Simulation summary

Within HSE06@PBE, cubic CsPbF3 (Pm-3m) (-1.5% biaxial strain in the (001) plane) is found to have a calculated lowest direct bandgap of 3.772 eV.
Within GGA-PBE, Ni8CoFe2Mn (Pmm2, No. 25) (+2.4% uniaxial strain along [010]) is found to have a magnetic moment of 1.30 μB per atom.
Within r²SCAN, GaIn3Sb4 (Amm2) is found to have a lowest ω_opt(Γ) (< 0 if imaginary) of 33.32 cm-1.
Within SevenNet-0 (machine-learned potential), RuTiCa2O6 (Fm-3m, No. 225) is found to have a vL (polycrystal) of 7.596 km/s, a polycrystalline transverse sound velocity of 3.869 km/s and a Debye temperature from elastic constants of 564.7 K.
ordered Si0.5Ge2.5N4 (Pm, No. 6) was studied in GGA-PBE (remark: doubtful: it includes the strain energy of another functional's geometry), where its heat of formation equals -0.14 eV atom⁻¹.
Within GGA-PBEsol, ordered MnGa0.6Al0.4 (C2/m, No. 12) is found to have a magnetic moment of 1.22 μB per atom.
Within GLLB-SC, ordered W0.5Mo0.5Te2 (P-3m1, No. 164) (+1.6% biaxial strain in the (0001) plane, other dimensions held) is found to have a calculated electronic band gap of 1.06 eV.
Within SCAN, SnGeSi (P3m1, No. 156) (-3% uniaxial strain along [11-20]) is found to have a calculated electronic band gap of 0.00 eV.
BST 50/50 (R3m, No. 160) (-1% biaxial strain in the (0001) plane) was studied in GGA-PBEsol, where its average volume per atom equals 12.1 Å³/atom.
carborundum (P3m1, No. 156) (+0.75% biaxial strain in the (0001) plane) was studied in GGA-PBE, where its average volume per atom equals 10.6 Å³/atom. Measurements on unstrained SiC (R3m) find a volume of 10.35 Å³/atom (diffraction).
Ta2LiAgO6 (R3, No. 146) (on the lattice of NaLiTa2O6) was studied in HSE06@PBE, where its calculated electronic band gap equals 4.18 eV.
Bi3Sr2K5 (I4/mmm, No. 139) was studied in MACE-MPA-0 (machine-learned potential) (remark: without LO-TO splitting), where its highest phonon wavenumber at q = 0 (without LO–TO splitting) equals 119 cm-1.
Na4PNCl2 (P3m1, No. 156) was studied in GGA-PBE, where its unit cell dimension a equals 4.068 Å, its unit-cell parameter c equals 11.97 Å, its mass per unit volume equals 2.011 g/cm³ and its mean nearest-neighbour (NN) spacing equals 2.491 Å.
Ti2ZrSr3O9 (P-3m1, No. 164) was studied in GGA-PBEsol (remark: doubtful), where its harmonic mean of the directional hole effective masses equals 1.185 m₀.
Within PBE+D3, cuprite dicopper oxide (remark: without LO-TO splitting) is found to have a highest phonon wavenumber at q = 0 (without LO–TO splitting) of 645 cm-1. When it is measured, the highest zone-centre phonon is 605 cm⁻¹ (cuprite, single crystal, infrared reflectance with Kramers-Kronig transformation).
InGaAl2N4 (P-42m) (+6.75% shear strain between [110] and [001]) was studied in GW (G0W0@PBE), where its calculated electronic band gap equals 2.94 eV.